Simulation summary

cubic Ni7Ga (No. 225), (100) slab
functional: DFT-r2SCAN
surface energy: 2.35 J m⁻²

trigonal CsCu3O2 (No. 164)
functional: r2SCAN+rVV10
magnetic moment per atom: 0.00 Bohr magnetons per atom

Sr2YNbO6 (P21/c)
functional: DFT-r2SCAN
V/N: 14.1 Å³ per atom
experimental value: volume 14.05 Å³/atom (293 K, diffraction)

rhombohedral Zn15Ti16GeO48 (No. 146)
functional: DFT-r2SCAN
magnetic moment per atom: 0.00 Bohr magnetons per atom

wurtzite MgTe (No. 186)
functional: G0W0 with spin-orbit coupling
calculated VBM–CBM gap: 3.82 eV
experimental value: band gap 3.49 eV (β, wurtzite, direct)

orthorhombic SrPdCu (No. 74)
functional: r2SCAN+rVV10
V/N: 19.1 Å³ per atom

Mg3In4 (R-3), (21-34) surface
functional: r2SCAN+rVV10
surface energy: 0.63 J m⁻²

cubic K4Ge2Te (No. 227)
functional: r2SCAN+rVV10
crystallographic density D_x: 2.47 g/cm³
formation energy ΔE_cp relative to the most competing phases: 142 meV/atom
cohesive energy per atom: 2.58 eV atom⁻¹

CaTa2O4 (Pbcm)
functional: DFT-HSE06
calculated direct gap E_g^dir: 2.64 eV
calculated electronic band gap E_g with SOC included: 2.20 eV

orthorhombic BaAcSiO3N (No. 62), (101) slab
functional: PET-MAD
E_ads(H2, molecular) (MLIP energies and geometries): -0.30 eV

trigonal SrCa2Al6C6 (No. 162), (2-1-11) slab
functional: PET-MAD
E_ads(H2O, molecular) (MLIP energies and geometries): -0.88 eV

trigonal Ge2As2S6ClF (No. 143)
functional: HSE06+D3
formation energy per atom: -0.55 eV atom⁻¹

monoclinic Hf11Ti35BeAl (No. 6)
functional: DFT-r2SCAN
rigidity modulus: 45 GPa
tensile modulus: 119 GPa

Sr4GeS2 (I41/amd)
functional: DFT-r2SCAN
crystallographic density D_x: 3.61 g/cm³
formation energy ΔE_cp relative to the most competing phases: 87 meV/atom
cohesive energy per atom: 4.02 eV atom⁻¹

orthorhombic Cs2Li2BeAl2As4 (No. 72)
functional: r2SCAN+rVV10
V/N: 24.1 Å³ per atom

Ba16Ni15MnO32 (P2/m)
functional: r2SCAN+U
V/N: 15.8 Å³ per atom